Calculated properties

tetragonal SrCaRu2O6 [I-42m]
functional: PBE
remark: doubtful: it includes the strain energy of another functional's geometry
formation enthalpy: -1.77 eV per atom

trigonal ordered Zr0.5Ti0.5O [P321]
functional: MACE-MPA-0 (machine-learned potential)
formation enthalpy: -2.46 eV per atom

trigonal K3NaTeSeO8 [P3m1]
functional: r2SCAN+rVV10
formation enthalpy: -1.56 eV per atom

orthorhombic CuGaPCl [I2_12_12_1]
functional: PBE
formation enthalpy: -0.34 eV per atom

Cd2Zn2SnGe3O12 [R3]
functional: PBEsol
formation enthalpy: -1.58 eV per atom

FeSi-type PtAl
functional: PET-MAD-S 1.6 (machine-learned potential)
formation enthalpy: -1.11 eV per atom
lab value: formation enthalpy -199.9 kJ/mol (quoted from the de Boer and Pretorius compilations)

TiCo6Ge6 [P6/mmm]
functional: LDA
remark: doubtful: it includes the strain energy of another functional's geometry
formation enthalpy: -0.42 eV per atom

tetragonal MnFeCo [I4mm]
functional: PBEsol
remark: doubtful
formation enthalpy: 0.01 eV per atom

monoclinic Bi2InSbS2Te4 [Pm], isolated sheet, 1 layer
functional: PBE+D3(BJ)
formation enthalpy: -0.23 eV per atom

orthorhombic ordered Sn0.5Ge0.5O2 [Pmmm]
functional: r2SCAN
formation enthalpy: -1.79 eV per atom

monoclinic ScInGa3AlN6 [Cm]
functional: LDA
remark: doubtful: it includes the strain energy of another functional's geometry
formation enthalpy: -0.92 eV per atom

orthorhombic BaSrHf2O6 [Amm2]
functional: revPBE
remark: doubtful: it includes the strain energy of another functional's geometry
formation enthalpy: -3.11 eV per atom

triclinic Mo2CrWB16 [P-1]
functional: PW91
remark: doubtful: it includes the strain energy of another functional's geometry
formation enthalpy: -0.17 eV per atom

Al4P3N, isolated sheet
functional: PBEsol
formation enthalpy: -0.10 eV per atom

monoclinic Ga2Al3P4As [Cm]
functional: r2SCAN
remark: doubtful: it includes the strain energy of another functional's geometry
formation enthalpy: -0.63 eV per atom

Zn4SSeTe2 [Pm]
functional: AM05
formation enthalpy: -0.43 eV per atom

rhombohedral InGa2AlO6 [R3]
functional: LDA
formation enthalpy: -2.40 eV per atom

tetragonal CoNiSi4 [P4/mmm]
functional: revPBE
remark: doubtful: it includes the strain energy of another functional's geometry
formation enthalpy: -0.35 eV per atom

lautite (CuAsS) [Pnma]
functional: PBE
formation enthalpy: -0.18 eV per atom
lab value: formation enthalpy -64.11 kJ/mol, or -0.2215 eV/atom (298 K, EMF with Cu+ solid electrolyte)

monoclinic magnesium hafnate [C2/m]
functional: PBE
formation enthalpy: -3.14 eV per atom

orthorhombic CoCuO4 [Cmmm]
functional: revPBE
remark: doubtful: it includes the strain energy of another functional's geometry
formation enthalpy: -0.33 eV per atom

hexagonal GaTe [P63/mmc], sheet, 1 layer
functional: PBEsol+D3
formation enthalpy: -0.24 eV per atom

L12 TiZn3
functional: SevenNet-l3i5 (machine-learned potential)
formation enthalpy: -0.22 eV per atom

orthorhombic Co4HfZrSiGe3 [Amm2]
functional: WC
formation enthalpy: -0.55 eV per atom